DFT results

Cu2CdSiSe2Te2 (Fmm2) was studied in HSE06, where its computed bandgap equals 1.2 eV.

cubic Si3Ge5 (P-43m) was studied in PBEsol, where its min. optical phonon freq. at Γ (imag. as negative) equals 81.59 1/cm.

orthorhombic C2Br3N (Cmc2_1) (under an applied pressure of 3 GPa) was studied in SevenNet-0+D3(BJ) (machine-learned potential), where its mean atomic volume equals 19 Å^3/atom.

Within GW (G0W0 from r2SCAN), monoclinic AgHgPS2O2 (C2) is found to have a computed bandgap of 2.9 eV.

Within vdW-DF, trigonal Ni5Cu4Sn2Sb (P3m1) is found to have an electronic density of states near the Fermi level (within about 0.4 eV) of 0.571 states/eV per atom.

HfOs4Zn2Ge (P4/mmm) was studied in PBEsol, where its electronic density of states near the Fermi level (within about 0.2 eV) equals 0.824 states/eV per atom, its modulus of rigidity (Hill average) equals 104.5 GPa, its Young's modulus (Voigt–Reuss–Hill average) equals 275.1 GPa, its C11 equals 413.0 GPa, its C12 equals 121.4 GPa and its C13 equals 208.4 GPa.

Within PBEsol, monoclinic Cu2CdGeSe2Te2 (C2) ((010)-plane biaxial strain: -1.6%) is found to have an E_strained − E_unstrained of 2.637 meV/atom and an average in-plane stress (tensile positive) of -1.029 GPa.

In the lab, unstrained RuAl (Pm-3m) shows a band gap of 0 eV (metallic, no gap). CsCl-type RuAl (+3% shear deformation between [001] and [110]) was studied in PBEsol, where its computed bandgap equals 0.0 eV.

Within MS0, rhombohedral BaTl2Se2O8 (R-3m) is found to have an electron effective mass of 0.57 m0.

Within PBEsol, rhombohedral MgHg3SeTe3 (R3m) is found to have a heat of formation of -0.4 eV per atom.

Mg6MnAs2 (P-62m) was studied in PBEsol+DMFT, where its long-time d-shell moment in the paramagnet (maximum over sites) equals 3.121 Bohr magnetons and its largest instantaneous d-electron local moment equals 3.247 Bohr magnetons.

Within r²SCAN, tetragonal YScSb (I4/mmm) is found to have a bulk modulus B of 74 GPa.

Within PBEsol, In8Ge3 (C2/m) (+3.6% biaxial strain in the (001) plane) is found to have a mean atomic volume of 23 Å^3/atom.

Within PBE+U, orthorhombic Sr3CoNbO7 (Aea2) is found to have a mean atomic volume of 14 Å^3/atom.

monoclinic ZrMo2SnS8 (P2/m) (under an applied pressure of 4 GPa) was studied in GFN1-xTB (tight binding), where its electronic density of states near the Fermi level (within about 0.4 eV) equals 0.431 states/eV per atom.

Within r²SCAN, monoclinic WAlO4 (C2/m) is found to have a computed bandgap of 1.4 eV.

tetragonal Bi2O2Te (I4/mmm) (uniaxial strain ∥ [110]: +0.5%) was studied in r²SCAN, where its mean atomic volume equals 20 Å^3/atom.

Within MACE-MPA-0 (machine-learned potential), monoclinic AlIn5P4Sb2 (Cm) is found to have a modulus of rigidity (Hill average) of 24.60 GPa, a Young's modulus (Voigt–Reuss–Hill average) of 64.71 GPa, a Poisson's ratio from the Hill-averaged bulk and shear moduli of 0.315, a theoretical Vickers hardness (H_v, empirical model) of 3.715 GPa, a speed of sound (longitudinal, polycrystalline) of 4.383 km/s and a transverse acoustic velocity v_T in polycrystalline form of 2.277 km/s.

orthorhombic SrCuO2 (Cmcm) (uniaxial strain ∥ [010]: +1%) was studied in r2SCAN+rVV10, where its mean atomic volume equals 13 Å^3/atom.

Within HSE06, rhombohedral V2Mn3CoSn2 (R3m) (remark: doubtful) is found to have a computed smallest valence-to-conduction band gap at the same k-point of 1.316 eV.

Within r²SCAN, cubic MgErIr4 (F-43m) is found to have a magnetization M of 0.5 μB/atom.

Within rMS-RPBEl, La4HfZrO10 (Amm2) is found to have a median photon energy of the optical transitions of 8.817 eV.

Within PBEsol, monoclinic Ca4Ir2Rh2AlGa (C2) is found to have a mean atomic volume of 20 Å^3/atom.

Within PBEsol, monoclinic Pb3STeSe (C2/m) (+2.4% equibiaxial strain in (100), other strain components zero) is found to have an electron effective mass of 0.13 m0.

monoclinic NiSnSe3 (C2/m) was studied in rev-vdW-DF2, where its heat of formation equals -0.2 eV per atom.

cubic TaZrAl4 (F-43m) was studied in LDA, where its mean atomic volume equals 16 Å^3/atom.

Within PBEsol, orthorhombic MgGe6 (Cmcm) is found to have a heat of formation of 0.1 eV per atom.

Within r2SCAN+D3(BJ)-ATM, thiourea (CH4N2S) phase VI (Pnma) is found to have a computed bandgap of 3.7 eV.

Within LC-ωPBE, orthorhombic NaTlAu2I4 (I222) is found to have a computed smallest valence-to-conduction band gap at the same k-point of 7.835 eV.

trigonal SrRuFeO6 (P-31c) was studied in PBEsol (remark: doubtful), where its modulus of rigidity (Hill average) equals 44.58 GPa, its Young's modulus (Voigt–Reuss–Hill average) equals 117.4 GPa, its ω_max(Γ) of the simulation cell equals 658.8 1/cm, its maximum site-projected spin moment equals 1.718 Bohr magnetons, its Poisson's ratio from the Hill-averaged bulk and shear moduli equals 0.317 and its speed of sound (longitudinal, polycrystalline) equals 5.814 km/s.

tetragonal Au3Hg2In3Se8 (P-4) was studied in r²SCAN, where its mean atomic volume equals 28 Å^3/atom.

cubic ZnCd3Te4 (Pm-3m) was studied in PET-OMat-S (machine-learned potential), where its mean atomic volume equals 28 Å^3/atom.